First-principles data

crystal & space group & system & method & remark & result & experiment \\
\hline
Ba$_2$MnCrO$_6$ & P4/mmm & - & DFT (PBEsol) & not the ground state & near-Fermi-level density of states (DOS, window half-width ≈ 0.2 eV) 0.433 states/eV per atom; spin polarization near E$_F$ 94.05 %; max. atomic spin moment m$_s$ 2.898 μ_B & - \\
ZnTe & F-43m & -4.5% uniaxial strain along [110], other dimensions held & DFT (PBE) & - & lowest q = 0 optical phonon frequency ν$_{opt}$ (minus sign if imaginary) 178.2 cm^-1 & - \\
W$_3$Re & Immm & +4.5% uniaxial strain along [001], other dimensions held & r2SCAN meta-GGA & without LO-TO splitting & maximum zone-center phonon frequency (no LO-TO splitting) 176 cm^-1 & - \\
Zn$_3$S$_2$Se & P3m1 & - & DFT (PBE) & - & unit-cell parameter a 3.915 Å; lattice parameter c 19.23 Å; mass density 4.414 g/cc; mean nearest-neighbour distance 2.381 Å & - \\
ordered In$_{1.5}$Al$_{0.5}$NSb & Cmm2 & - & revTPSS & - & near-Fermi-level density of states (DOS, window half-width ≈ 0.2 eV) 0.267 states/eV per atom & - \\
TiV$_2$NbO$_8$ & Cmmm & +2.4% biaxial strain in the (100) plane & DFT (PBEsol) & - & theoretical energy band gap 0.00 eV & - \\
WMo2N3 & P-6m2 & - & PET-MAD-S 1.6 (machine-learned potential) & - & cell volume per atom 10.0 Å³/atom & - \\
Lu2InGaO6 & P-6m2 & - & rSCAN & - & average electron effective mass 0.36 mₑ & - \\
W2MoO9 & Cmmm & -1.5% uniaxial strain along [010] & DFT (PBE) & doubtful: the gap is so narrow that the bands may be inverted & hole effective mass m$_h$* harmonically averaged over directions 1.952 mₑ & - \\
NbWO5 & Amm2 & on the lattice of RuWO5 & vdW-DF-cx & - & theoretical energy band gap 0.00 eV & - \\
Ti4CN3 & Cmmm & +1.6% uniaxial strain along [001], other dimensions held & DFT (PBE) & - & mean nearest-neighbour distance 2.132 Å; minimum first-shell distance around C 2.117 Å; maximum first-shell C–neighbour separation r$_{max}$ 2.141 Å & - \\
Mg$_6$Zn$_2$AlN & P4/mmm & - & DFT (PBE) & - & lowest q = 0 optical phonon frequency ν$_{opt}$ (minus sign if imaginary) -156.8 cm^-1 & - \\
Mn2FeNi & P4/mmm & +1% biaxial strain in the (100) plane & MEAM (force field) & - & E$_{strained}$ − E$_{unstrained}$ 1.151 meV per atom; mean in-plane stress σ$_∥$ (positive = tensile) 1.502 GPa & - \\
Mo$_6$Co$_7$ & R$\bar{3}$m & +1.6% biaxial strain in the (0001) plane & EAM (force field) & - & cell volume per atom 13.9 Å³/atom & unstrained Mo6Co7 (R-3m): volume = 12.90 Å³/atom (diffraction) \\
Cd2TiGeO6 & R3 & - & DFT (PBE) & - & theoretical E$_g$ (direct) 2.326 eV & - \\
silica (SiO$_2$) & Pna2$_1$ & -1.5% uniaxial strain along [001] & MACE-MPA-0 (machine-learned potential) & - & E$_{strained}$ − E$_{unstrained}$ 0.645 meV per atom; axial stress under uniaxial loading (tensile positive) -0.919 GPa & - \\
CoTi & Pm$\bar{3}$m & - & PET-OMat-S (machine-learned potential) & - & incompressibility 146 GPa & bulk modulus = 154 GPa \\
ordered Pt$_2$Sn$_{1.5}$Si$_{1.5}$ & P$\bar{6}$m2 & - & r2SCAN+rVV10 & - & theoretical energy band gap 0.00 eV & - \\
Nb$_2$WTiO$_8$ & Pm & - & SevenNet-l3i5 (machine-learned potential) & without LO-TO splitting & maximum zone-center phonon frequency (no LO-TO splitting) 593 cm^-1 & - \\
lead selenide (PbSe) & Fm$\bar{3}$m & on the lattice of SnSe & r2SCAN meta-GGA & - & Hill shear modulus 34.40 GPa; E$_{Hill}$ 89.09 GPa; C11 182.8 GPa; C12 17.17 GPa; C44 17.30 GPa & unstrained PbSe (Fm-3m): shear modulus = 26.2 GPa (isotropic average of measured elastic constants), Young's modulus = 64.8 GPa, C12 = 19.3 GPa (300 K); unstrained PbSe (cubic, Fm-3m): C11 = 117.8 GPa (single crystal, 298 K); unstrained PbSe (rock salt, Fm-3m): C44 = 16.42 GPa (195.8 K) \\
In$_2$Ga$_3$AlN$_6$ & P3m1 & - & DFT (PBEsol) & - & unit-cell parameter a 3.279 Å; lattice parameter c 16.15 Å; mass density 6.069 g/cc; mean nearest-neighbour distance 1.973 Å & - \\
CuGe$_3$Te$_4$ & Cmmm & +0.8% uniaxial strain along [001] & DFT-LDA & - & cell volume per atom 23.7 Å³/atom & - \\
ordered GeS$_{0.125}$Se$_{0.875}$ & Pm & - & PBE0@PBE & - & theoretical E$_g$ (direct) 1.837 eV & - \\
C14 HfAl2 & P63/mmc & -1.6% biaxial strain in the (0001) plane & PET-MAD-S 1.6 (machine-learned potential) & - & cell volume per atom 16.6 Å³/atom & - \\